DFT results

We ran PET-OMat-S (machine-learned potential) on Ge6SiSn5 (space group P3m1) (under biaxial strain of +1% in the (11-20) plane) and found that its volume is 29.1 Å³ per atom.

As measured, Hf2SSe3 (alloy, P-3m1) has a band gap of 1.35 eV (300 K, optical absorption edge). We ran LDA on Hf2SSe3 (space group P3m1) (remark: doubtful: the gap is so narrow that the bands may be crossed or inverted) and found that its calculated minimum direct band gap is 1.054 eV.

When Ba3HfO9Sn2 (space group Pmmm) (in the Ba3HfTi2O9 lattice) is calculated with PW91, the effective mass of electrons is 0.27 m_0.

Measurements on LiNbO3 (rhombohedral, R3c) find a formation enthalpy of -1342 kJ/mol (powder, 298 K, oxide melt solution calorimetry with thermochemical cycle). When ilmenite-type LiNbO3 (space group R-3) is calculated with vdW-DF-cx (remark: doubtful: it includes the strain energy of another functional's geometry), the E_f is -2.75 eV/atom.

When Co3IrSi4 (space group R3) (under biaxial strain of -3% in the (0001) plane) is calculated with GFN1-xTB (tight binding), the strain energy per atom is 19.55 meV atom⁻¹ and the mean in-plane stress σ∥ (positive = tensile) is -8.674 GPa.

When HfN5Nb4 (space group Immm) (4 GPa) is calculated with optB88-vdW, the DOS within ~0.2 eV of EF is 0.361 states/eV per atom.

When ReS4W (space group P21/m) (6 GPa) is calculated with PBE+D3(BJ), the volume is 16.2 Å³ per atom.

We ran GGA-PBEsol on GeSiTi (space group Fdd2) (under biaxial strain of -1.6% in the (001) plane) and found that its volume is 14.3 Å³ per atom.

When AlGaInP3 (space group P3m1) (under biaxial strain of +3% in the (0001) plane) is calculated with GGA-PBEsol, the εzz (z normal to the (0001) plane) is -1.557 %.

When NiAs-type BiNi (+2% axial strain along [0001] at fixed cross-section) is calculated with r²SCAN, the frequency of the lowest Γ-point optical mode (negative values denote imaginary frequencies) is 89.25 1/cm.

When Ba2TiPbO6 (space group Amm2) (-1.5% biaxial strain in the (001) plane) is calculated with GGA-PBE, the calculated minimum direct band gap is 1.384 eV.

In the lab, unstrained AlN (P63mc) shows a volume of 10.43 Å³/atom (diffraction). When w-AlN (under biaxial strain of -2.4% in the (0001) plane) is calculated with PBEsol+D3(BJ), the volume is 10.0 Å³ per atom.

We ran GGA-PBE on BiFe2O6Sc (space group R3) (spin-restricted) (remark: doubtful) and found that its relative energy vs. the run started from ferromagnetic order is 380.5 meV per Fe atom.

When Cd2ZnS3 (space group Imm2) (at 1.5 GPa) is calculated with GGA-PBE, the frequency of the lowest Γ-point optical mode (negative values denote imaginary frequencies) is 49.94 1/cm.

When F6NiW (space group R-3) is calculated with GGA-PBE (remark: doubtful), the bulk elastic modulus is 54 GPa.

When TaV2 (Fd-3m) is measured, the bulk modulus is 194 GPa (C15, 298 K). We ran PET-OMAD-S (machine-learned potential) on TaV2 Laves phase (space group Fd-3m) and found that its bulk elastic modulus is 179 GPa.